crystal; symmetry; system; experiment; method; result
Cr2SnSeO8; Cmmm; -; -; r²SCAN+U; formation energy -1.65 eV per atom
Nb3 Ta5; P4/mmm; -; -; Eliashberg theory (on r²SCAN's linear response, with PBEsol's spin-orbit correction); "Sommerfeld coefficient γ in r2SCAN, with any correction for spin-orbit coupling 53.27 mJ/(mol K²); superconducting temperature by anisotropic Eliashberg theory in r2SCAN, with any correction for spin-orbit coupling 11.3 K; electron-phonon coupling λ 1.15; superconducting temperature by isotropic Eliashberg theory in r2SCAN, with any correction for spin-orbit coupling 11.1 K; spread of the superconducting gap over the Fermi surface in r2SCAN, with any correction for spin-orbit coupling 21 %; London penetration depth without defects in r2SCAN, with any correction for spin-orbit coupling 37 nm"
Al2 Fe8 Ge1(40-3) surface; C2/m; -; -; DFT (r2SCAN); surface energy 2.05 J/m²
PdV2O6; P-1; temperature: 300; -; r²SCAN+U; lattice thermal conductivity along c at 300 K by the Boltzmann equation in r2SCAN+U 7.73 W/(m K)
Al2 P1 Sb1; I-42d; -; -; Boltzmann equation in r²SCAN; "share of the lattice thermal conductivity that is tunnelling between modes at 300 K by the Boltzmann equation in r2SCAN 0.49 %; ratio of the best direction's lattice thermal conductivity to the worst's at 300 K by the Boltzmann equation in r2SCAN 1.08; lattice thermal conductivity in its worst direction at 300 K by the Boltzmann equation in r2SCAN 29.73 W/(m K); mean width of the phonons, as a share of their frequency, at 300 K by the Boltzmann equation in r2SCAN 0.40 %; mean lattice thermal conductivity in r2SCAN at 300 K 31.29 W/(m K)"
LaCo6Si4; P-6m2; -; -; DFT (r2SCAN); "shear modulus 105 GPa; Young's modulus 260 GPa"
Ge1 Nb1 Sc1; P4/nmm; gap: HSE06, wavelength: 365, period: 100, width: 30, height: 150; -; Meep, on PBEsol; "wire-grid extinction ratio at 365 nm 28.5 dB; wire-grid transmittance at 365 nm 67 %"
Ga2 Mg2 S3 Te2; P-3m1; temperature: 600, bands: hse06, carriers: holes, doping: 19; -; AMSET without the carriers' screening of phonons (r²SCAN's bands fitted to HSE06's, without spin-orbit coupling); "Seebeck coefficient with 10¹⁹ holes per cm³ at 600 K by AMSET 440 μV/K; peak power factor with holes at 600 K by AMSET 10.7 μW/(cm K²); peak power factor with holes at 600 K by AMSET along the best axis 16.0 μW/(cm K²); ratio of the best axis's peak power factor with holes at 600 K by AMSET to the worst axis's at that doping 102.9; peak figure of merit with holes at 600 K for an assumed lattice 0.49"
Cu2 O2 Sr1; I41/amd; -; -; DD-RSH-CAM with spin-orbit coupling; theoretical excess of the least direct gap over the band gap by DD-RSH-CAM 0.11 eV
S2 Te1 Zn3; Cc; -; -; DFT (r2SCAN); "density 4.82 g/cm³; energy above competing phases 42 meV/atom; cohesive energy 2.90 eV/atom"
orthorhombic SiAs2; -; -; -; optB86b-vdW; magnetic moment 0.00 μB per atom
Ba1 Hg2 Sn2; P4/nmm; spin-orbit: if heavy; -; the bands' velocities (r²SCAN, with PBEsol's spin-orbit correction); plasma energy in r2SCAN, with any correction for spin-orbit coupling 3.80 eV
Bi2 Sb1 Te3(0001) surface; P-3m1; -; -; r²SCAN+D4; surface energy 0.13 J/m²
Cu1 La2 Sb4; P-4m2; -; -; time-dependent r²SCAN; main peak of electron energy loss by TDDFT 15.0 eV
pseudowollastonite-type SrGeO3; -; -; "band gap 5.2 eV (optical transmission); SrGeO3 (cubic perovskite, Pm-3m): smallest direct gap 3.5 eV; SrGeO3 (triclinic, P-1): density 4.47 g/cm³ (direct density measurement)"; hybrid DFT (HSE06); "theoretical least direct gap 5.37 eV; theoretical band gap with spin-orbit coupling 5.32 eV; density 4.30 g/cm³; energy above competing phases -57 meV/atom"
Ruddlesden-Popper Sr2TiO4; I4/mmm; -; Sr2TiO4 (I4/mmm): thermal conductivity 2.9 W/(m K) (film, 200 nm, along c, 295 K, time-domain thermoreflectance); Boltzmann equation in r²SCAN; "share of the lattice thermal conductivity that is tunnelling between modes at 300 K by the Boltzmann equation in r2SCAN 8.27 %; ratio of the lattice thermal conductivity in r2SCAN at 300 K in the best direction to that in the worst 1.31; lattice thermal conductivity in r2SCAN at 300 K in the worst direction 4.99 W/(m K); mean width of the phonons, as a share of their frequency, in r2SCAN at 300 K 3.6 %; mean lattice thermal conductivity at 300 K by the Boltzmann equation in r2SCAN 6.03 W/(m K)"